First-principles data

We ran r²SCAN+D3(BJ) on copper carbodiimide (CuCN2) (No. 63) and found that its lattice constant a is 2.953 Å, its lattice constant b is 6.088 Å, its lattice constant c is 9.384 Å, its density is 4.077 g/cm³, its mean distance to the nearest neighbour is 1.421 Å and its mean spacing of the layers is 3.044 Å. As measured, it has a = 2.992, b = 6.178, c = 9.4 Å (diffraction, on the paper's own axes).

When Rh3VLa2As4 (No. 21) is calculated with DFT-r2SCAN, the lattice constant a is 6.161 Å, the lattice constant b is 6.164 Å and the lattice constant c is 9.980 Å.

When Ge on the Bi site in Pd6BBi2 (No. 225) (1 in 8) is calculated with DFT-r2SCAN, the lattice constant a is 8.379 Å, the mean distance from the doped site to its 12 nearest neighbours is 2.862 Å and the change in volume per atom is -1.581 %.

We ran DFT-HSE06 on potassium hexabromotellurate (K2TeBr6) (No. 14) and found that its lattice constant a is 7.599 Å, its lattice constant b is 8.136 Å, its lattice constant c is 13.02 Å and its β of the conventional cell is 124.9 °. When it is measured, a = 7.52, b = 7.57, c = 13.04 Å (powder X-ray diffraction, on the paper's own axes).

We ran DFT-r2SCAN on Ta on the Ca site in Zn9Ca2Sr (No. 12) (1 in 6) and found that its lattice constant a is 9.457 Å, its lattice constant b is 5.462 Å, its lattice constant c is 9.078 Å, its mean distance from the doped site to its 16 nearest neighbours is 3.133 Å and its change in volume per atom is -2.913 %.

We ran DFT-r2SCAN on Ge on the Sb site (site 1 of 3) in Ga7As4Sb3 (No. 1) (1 in 6) and found that its lattice constant a is 4.102 Å, its lattice constant b is 5.848 Å, its lattice constant c is 14.91 Å, its mean distance from the doped site to its 4 nearest neighbours is 2.444 Å and its change in volume per atom is -1.668 %.

When P substituting for B in Mn2B (I4/mcm) (1 in 8) is calculated with DFT-r2SCAN, the lattice constant a is 5.075 Å, the lattice constant c is 4.099 Å, the mean distance from the doped site to its 10 nearest neighbours is 2.203 Å and the change in volume per atom is 2.797 %.

We ran DFT-r2SCAN on Si4C3Sn (R3m) and found that its lattice constant a is 3.354 Å, its lattice constant c is 34.06 Å, its density is 4.008 g/cm³, its mean distance to the nearest neighbour is 1.983 Å and its shortest distance between two atoms is 1.851 Å.